Calculated properties

Formula; Space group; Theory; Remark; Formation energy [eV per atom]; experiment
AlAgGeSeS₃; P1; DFT-PBEsol; -; -0.6; -
GaAu₂Ba; R-3m; DFT (r2SCAN); -; -0.6; -
MgHfGeO5; Cmc21; r2SCAN+D3(BJ)-ATM; -; -2.8; -
SnSr₂O₂S₂; C2/m; DFT-PBEsol; -; -2.0; -
InRu₂Hf; P4/mmm; optB88-vdW; -; -0.4; -
TaHfSi₂C₄; P3m1; DFT (r2SCAN); -; -0.2; -
CdNiNb; F-43m; TPSS; -; 0.3; -
V₂PbO₆; P-31m; hybrid DFT (HSE06); -; -2.1; V2PbO6 (Pnma): formation enthalpy = -1842 kJ/mol (room-temperature solution calorimetry)
AlAg₇; Fm-3m; hybrid DFT (HSE06); doubtful: it includes the strain energy of another functional's geometry; 0.0; -
Mo3S3Se2Te; Cm; optB88-vdW; doubtful: it includes the strain energy of another functional's geometry; -0.8; -
Ga₄NP₂As; Pmm2; DFT-PBEsol; -; -0.3; -
Cd3Be2S4Se; R3m; DFT (r2SCAN); -; -0.8; -
KBa2SbO; P4/mmm; DFT (LDA); -; -1.7; -
Al₂Au₂SSe₃; C2; DFT (LDA); -; -0.5; -
CaPdF5; C2/c; SevenNet-0 (machine-learned potential); -; -2.4; -
GaRuMg; Cmcm; DFT (r2SCAN); -; -0.3; -